DFT results

1. YPd2Sn in Fm-3m: r2SCAN meta-GGA density 9.06 g/cm³, energy above competing phases 27 meV/atom, cohesive energy 4.77 eV/atom, states at Fermi level 0.46 per eV per atom
2. SrBr2 in P-3m1: GGA-PBE density 3.16 g/cm³, energy above competing phases 17 meV/atom, cohesive energy 3.59 eV/atom [experiment: SrBr2 (P4/n): density = 4.2 g/cm³ (297 K), cohesive energy = 3.83 eV per atom (heats of formation)]
3. monoclinic CoCrO(AsO$_4$) in C2/c: PBE+U density 4.58 g/cm³
4. cubic K$_3$MoF$_6$ in Fm$\bar{3}$m: r2SCAN meta-GGA (remark: the magnetic order is undecided) largest atomic moment 1.69 μB, magnetisation 0.00 T, lead of parallel spins over the best other order 0.0 meV per magnetic atom
5. L12 Fe$_3$Ge: GGA-PBE net moment 1.6 μB per atom [experiment: net moment = 1.65 μB/atom (by magnetisation measurements)]
6. Rb2AuSn in I-42m: r2SCAN meta-GGA density 4.35 g/cm³, energy above competing phases 74 meV/atom, cohesive energy 2.33 eV/atom
7. hexagonal LiZnP in P6$_3$mc: r²SCAN+rVV10 energy above competing phases 37 meV/atom
8. tetragonal LiUCoIr$_5$ in P4/mmm: GGA-PBE volume 15 Å³ per atom
9. orthorhombic U$_9$B$_2$N$_9$ in Cmmm, spin polarization neglected: r2SCAN meta-GGA density 14.22 g/cm³, cohesive energy 6.51 eV/atom, states at Fermi level 2.333 per eV per atom
10. monoclinic K$_2$TaBr$_6$ in P2$_1$/c: r²SCAN+rVV10 largest atomic moment 0.61 μB, magnetisation 0.04 T, lead of parallel spins over the best other order 3 meV per magnetic atom
11. rhombohedral Ni$_2$O$_3$ in R$\bar{3}$c: GGA-PBE shear modulus 77 GPa, Young's modulus 206 GPa
12. trigonal K$_2$NaAl(BO$_3$)$_2$ in P$\bar{3}$m1: r2SCAN meta-GGA density 3.08 g/cm³, cohesive energy 5.49 eV/atom
13. rhombohedral Ba$_3$Fe$_2$RuO$_9$ in R3m: r2SCAN meta-GGA largest atomic moment 3.71 μB, magnetisation 0.00 T, lead of parallel spins over the best other order -70 meV per magnetic atom
14. tetragonal Co$_3$Rh$_4$Cd in P4/mmm: r2SCAN meta-GGA net moment 1.3 μB per atom
15. orthorhombic CoGeO$_3$ in Fdd2: r²SCAN+U density 5.66 g/cm³
16. TiTa3N2Cl in P-3m1: GGA-PBE energy of formation -1.1 eV per atom
17. Cs2InPaO5 in Imma: r2SCAN meta-GGA density 6.71 g/cm³, energy above competing phases 76 meV/atom, cohesive energy 5.21 eV/atom
18. thortveitite-type Ca$_2$As$_2$O$_7$ in C2/m: r2SCAN meta-GGA computed band gap 4.5 eV
19. tetragonal Cr$_2$OsO$_6$ in P4$_2$/mnm: r²SCAN+U magnetisation 0.80 T, size of the spin polarisation at Fermi level 59 %, lead of parallel spins over the best other order 7.9 meV per magnetic atom
20. orthorhombic Sr$_2$CdAs$_2$ in Cmc2$_1$: r2SCAN meta-GGA computed least direct gap 0.97 eV
21. orthorhombic Y$_2$Ni$_2$In in Cmmm: r2SCAN meta-GGA energy of formation -0.5 eV per atom
22. orthorhombic SrCa$_2$PbO in Pmma: r2SCAN meta-GGA net moment 0.0 μB per atom
23. orthorhombic PbO in Pnma: r²SCAN+rVV10 shear modulus 10 GPa, Young's modulus 27 GPa
24. AgCr2Te3I in Ima2: HSE06 hybrid DFT band gap by HSE06 0.35 eV
25. monoclinic Ac$_2$CoMnO$_6$ in C2/m: PBE+U computed band gap 0.7 eV
26. Li2B4O7 in I41cd: HSE06 hybrid DFT volume 9 Å³ per atom [experiment: volume = 8.89 Å³/atom (diffraction)]
27. tetragonal LiFe$_2$CuAs$_2$ in P4/nmm: r2SCAN meta-GGA energy of formation -0.3 eV per atom
28. CaSiF6 in R-3: HSE06 hybrid DFT computed least direct gap 9.72 eV, density 2.49 g/cm³, energy above competing phases -68 meV/atom [experiment: CaSiF6 (phase not stated): density = 2.662 g/cm³ (290.7 K)]
29. monoclinic Al$_3$BO$_6$ in P2$_1$: HSE06 hybrid DFT computed band gap 7.7 eV
30. orthorhombic EuTiNbO$_6$ in P2$_1$2$_1$2$_1$: r2SCAN meta-GGA volume 12 Å³ per atom
31. tetragonal Pd$_4$CuZn$_3$ in P4/mmm, spin polarization neglected: r2SCAN meta-GGA density 10.36 g/cm³, cohesive energy 3.59 eV/atom, states at Fermi level 0.218 per eV per atom
32. Mn3ScO5H in C2/m: r²SCAN+rVV10 density 4.17 g/cm³, energy above competing phases 31 meV/atom, cohesive energy 5.39 eV/atom